## AgW7 (Cmmm), (010)-oriented surface, film thickness 6.6 Å
r2SCAN+rVV10+SOC results
electronic density of states near the Fermi level (within about 0.2 eV): 0.729 states/eV per atom

## ZrHf2Sc8 (P-1)
PET-OMat-S (machine-learned potential) results
B_0: 59 GPa

## Rb2MgCl2Br2 (I4/mmm)
DFT-PBEsol results
C13: 10.49 GPa
C33: 36.68 GPa
C44: 5.11 GPa
Poisson's ratio (Voigt–Reuss–Hill average): 0.299
polycrystalline longitudinal sound velocity: 3.185 km s⁻¹
shear sound speed (polycrystalline): 1.705 km s⁻¹

## LaAu10Ag2 (P-1), Cd substituting for Au (site 5 of 6), 1 in 20
mBEEF results
electronic density of states near the Fermi level (within about 0.4 eV): 0.307 states/eV per atom

## Ni4CaGe6 (I-42m)
r2SCAN+rVV10 results
calculated band gap E_g: 0.00 eV

## SnIn7Rh2Ca2 (Pmm2), dopant pair: middle
DFT-HSE06 results
remark: doubtful: it includes the strain energy of another functional's geometry
defect–defect interaction energy (negative if attractive): 0.173 eV

## Ti5Ga11 (P4mm), Nb substituting for Ti (site 5 of 5), 10% Nb
DFT-r2SCAN results
lattice constant a: 3.860 Å
c-axis lattice parameter: 16.55 Å
mean distance between the dopant and its 12 nearest neighbours: 2.835 Å
atomic volume change ΔΩ/Ω_0: 0.158 %

## Ni6CoFe (Cmcm)
DFT-HSE06 results
remark: doubtful: the run may have ended in a false, metastable or unconverged electronic or spin state
electronic density of states near the Fermi level (within about 0.4 eV): 0.334 states/eV per atom
spin polarization ratio near the Fermi energy: -36.99 %

## YScCu (P31m), neutral Y vacancy, 27-atom cell, from the pure elements
DFT (LDA) results
remark: doubtful: it includes the strain energy of another functional's geometry
formation enthalpy: 3.34 eV

## MoPO5 (P4/n)
DFT-r2SCAN results
largest local magnetic moment (spin contribution): 0.872 μ_B

## Ba3As2P (P-62m), neutral Ba vacancy defect (site 1 of 2), 36-atom supercell, referenced to the pure elements
DFT-PBEsol results
formation enthalpy: 3.84 eV

## rhombohedral bismuth ferrite (R3c), Bi-site Pt, substituted fraction x = 1/8
DFT-r2SCAN results
remark: doubtful
atomic volume change ΔΩ/Ω_0: -1.732 %

## Ti2CoSi2 (P4/mbm), neutral Co antisite on the Si site, supercell of 30 atoms
DFT-r2SCAN results
electronic density of states near the Fermi level (within about 0.4 eV): 0.561 states/eV per atom

## HgTl2SiSe4 (I-42m)
SG4 results
E_f: -0.37 eV atom⁻¹

## Cu2ZnSiSSe3 (Cm)
DFT-HSE06 results
mean atomic volume: 20.6 Å³ per atom

## TiZrHf2AsS7 (P1), two widely spaced dopants
r2SCAN+D3(BJ) results
lattice constant a: 7.193 Å
unit-cell edge length b: 7.193 Å
c-axis lattice parameter: 12.04 Å
shortest As···As pair distance d_min: 4.834 Å

## SnInSe3 (P-1), (001)-oriented surface, film thickness 21.6 Å
optPBE-vdW results
remark: doubtful: it includes the strain energy of another functional's geometry
surface energy γ: 0.36 J m⁻²

## BeZn3SeS3 (R3m)
DFT-HSE06 results
B_0: 76 GPa

## Al3In2ScN6 (Cm), Al-site Cd (site 2 of 3), substituted fraction x = 1/9
SOGGA11 results
total magnetization of the cell: 0.992 μ_B
largest local magnetic moment (spin contribution): 0.182 μ_B

## HgK4P2 (R-3m), (11-20)-oriented surface, film thickness 11.2 Å
DFT-PBEsol results
surface energy γ: 0.30 J m⁻²

## AlB2-type scandium diboride, Sc-site Na, substituted fraction x = 1/8
BEEF-vdW results
electronic density of states near the Fermi level (within about 0.4 eV): 0.253 states/eV per atom

## NbCaO3 (R-3m)
optPBE-vdW results
electronic density of states near the Fermi level (within about 0.4 eV): 0.254 states/eV per atom

## NiPdLaGe2 (P4/nmm), (100)-oriented surface, film thickness 8.4 Å
optB88-vdW results
workfunction: 3.81 eV

## BiCa2AsO6 (Cmc2_1), Bi-site Ti, substituted fraction x = 1/4
DFT-PBEsol results
total magnetization of the cell: 1 μ_B
largest local magnetic moment (spin contribution): 0.518 μ_B

## PuCl3 (P63/m), Ti substituting for Pu, 1 in 6
N12 results
total magnetization of the cell: 26 μ_B
largest local magnetic moment (spin contribution): 5.100 μ_B

## Sc4Ru3In (P4/mmm), neutral In vacancy, 32-atom cell, from the pure elements
DFT-r2SCAN results
formation enthalpy: 1.51 eV

## Ni4Ti3 (R-3), Ti-site Rh, substituted fraction x = 1/12
DFT-PBEsol results
energy of substitution: 0.35 eV

## Sn2Si6C7Ge (Cm), neutral Si vacancy (site 3 of 6), 32-atom cell
r2SCAN+SOC results
remark: doubtful: the cell, or its vacuum, may be too small for this result
electronic density of states near the Fermi level (within about 0.4 eV): 0.199 states/eV per atom

## scandium oxybromide, 2D form
DFT-HSE06 results
CBM depth below vacuum: 3.32 eV

## zinc selenide (Cmc2_1)
r2SCAN+SOC results
mean atomic volume: 22.8 Å³ per atom
experiment: ZnSe (F-43m): volume 22.55 Å³/atom (diffraction)

## sodium azide (R-3m), neutral O interstitial, 32-atom cell, N-rich growth conditions
BEEF-vdW results
remark: doubtful: it includes the strain energy of another functional's geometry
formation enthalpy: 0.41 eV

## GaIn2PAs2 (P3m1), neutral Ga vacancy defect (next to 3 As and 1 P), supercell of 48 atoms
DFT-r2SCAN results
remark: doubtful: the moment doesn't fit the electron count, so bands are partly filled on this k-mesh
calculated energy gap between occupied and unoccupied states: 0.000 eV